Simulation summary

DFT (PBE) run on rhombohedral PtTe [R3̄m, rhombohedral] finished: electronic DOS in a window of about ±0.2 eV centered on the Fermi energy = 0.470 states/eV per atom, avg. Fermi velocity vF = 7.935 10⁵ m/s
DFT (PBEsol) run on monoclinic GaAl₂P₂As [Cm, monoclinic] finished: bulk modulus B = 81 GPa
MACE-MPA-0 (machine-learned potential) run on Fe2Ni [P-3m1] finished: V/N = 11.6 A^3/atom
PW91 run on alpha-tungsten diphosphide, (100) face, thickness t = 3.7 Å (remark: doubtful: it includes the strain energy of another functional's geometry) finished: surface energy γ = 1.57 J/m^2
r2SCAN meta-GGA run on wurtzite InN [P63mc], (10-10) surface, 9.3 Å film finished: ionization potential = 5.21 eV
SCAN run on monoclinic GaAlB₂N₄ [Cm, monoclinic], (010) face, thickness t = 7.1 Å finished: computed Eg^dir = 2.426 eV
HSE06@PBE run on orthorhombic BaPbZr₂O₆ [Amm2, orthorhombic] finished: computed widest gap in the density of states around EF = 4.876 eV, computed occupied-unoccupied gap = 4.876 eV
r2SCAN meta-GGA run on cubic TiW [Pm3̄m, cubic], neutral point defect W_Ti, cell size N_atoms = 32 finished: electronic DOS in a window of about ±0.4 eV centered on the Fermi energy = 1.351 states/eV per atom
MACE-MPA-0 (machine-learned potential) run on tetragonal FeNiZnSn [P4mm, tetragonal] (remark: doubtful: it relaxed to a cell whose proportions differ from the given one's by over 8%) finished: V/N = 14.3 A^3/atom
DFT (PBE) run on trigonal SnSi₅C₃Ge₃ [P3m1, trigonal], point defect Bi_Ge (site 3 of 3), on 1 of 9 sublattice sites finished: lattice parameter a = 3.628 angstrom, lattice parameter c = 18.12 angstrom, average of the 4 shortest interatomic distances from the doping site = 2.601 angstrom, ΔV/V (per-atom volumes) = 2.022 %
DFT (PBE) run on Ge2SiN4 [I-42d], Al substituting for Ge, 1 in 8 finished: total magnetization of the cell = 1 μB, largest local spin magnetic moment μ_spin = 0.101 μB
DFT-LDA run on Mg3SSe2 [P3m1], (11-20) surface, 4.2 Å film (remark: doubtful: it includes the strain energy of another functional's geometry) finished: surface energy γ = 0.56 J/m^2
PET-MAD-S 1.6 (machine-learned potential) run on orthorhombic TiW₄ [Fmmm, orthorhombic] finished: V/N = 16.0 A^3/atom
DFT (PBE) run on w-boron nitride [P6₃mc, hexagonal], (101̄0) face, thickness t = 11.1 Å finished: avg. NN distance rNN = 1.515 angstrom, slab thickness between the outermost nuclei = 9.469 angstrom, minimum nearest-neighbour distance = 1.393 angstrom
PBE+D3(BJ) run on rhombohedral Ga₂TeSe [R3m, rhombohedral], 2D sheet, thickness of 2 layers finished: computed band-gap energy = 0.95 eV [expt.: GaTe0.5Se0.5 (alloy, monoclinic, C2/m): band gap = 1.8 eV (nanostructure, photoluminescence)]
HSEsol run on monoclinic SnSiO₄ [C2, monoclinic], (100) face, thickness t = 5.0 Å (remark: doubtful: the k-points may have missed a band edge, or a crossing of bands) finished: computed Eg^dir = 0.294 eV
vdW-DF-cx run on TaSiC2 [P3m1], neutral Ta interstitial, 36-atom cell, from the pure elements (remark: doubtful: it includes the strain energy of another functional's geometry) finished: defect formation enthalpy ΔHf = 4.58 eV
r2SCAN meta-GGA run on tetragonal BaZnSbF [P4/nmm, tetragonal], point defect Li_Zn, on 1 of 8 sublattice sites finished: lattice parameter a = 4.449 angstrom, lattice parameter c = 9.774 angstrom, average of the 4 shortest interatomic distances from the doping site = 2.783 angstrom, ΔV/V (per-atom volumes) = 0.246 %
r2SCAN+rVV10 run on NiO8ICl [R3], sheet, 2 layers finished: avg. NN distance rNN = 1.644 angstrom, height difference Δz between the highest and lowest atoms = 13.92 angstrom, mean interlayer spacing ⟨d⟩ = 7.189 angstrom
PBEsol+D3(BJ) run on ZnO [P42/mnm], (100) surface, 8.3 Å film finished: electron affinity (EA) = 4.36 eV [expt.: ZnO (P63mc): electron affinity = 4.3 eV]
DFT (PBE) run on trigonal Ce₂ZrO₆ [P3̄m1, trigonal] finished: V/N = 12.8 A^3/atom
SevenNet-l3i5+D3(BJ) (machine-learned potential) run on trigonal Cd₄Hg₂S₃Se₃ [P3m1, trigonal], neutral point defect Liᵢ, relative to the pure elements, supercell of 36 atoms finished: defect formation enthalpy ΔHf = -1.38 eV
PET-OMAD-S (machine-learned potential) run on HfZrTi2O8 [P1] finished: V/N = 10.5 A^3/atom
DFT (PBE) run on tetragonal gadolinium orthovanadate (GdVO₄) [I4₁/amd, tetragonal], (110) face, thickness t = 7.7 Å finished: largest local spin magnetic moment μ_spin = 6.775 μB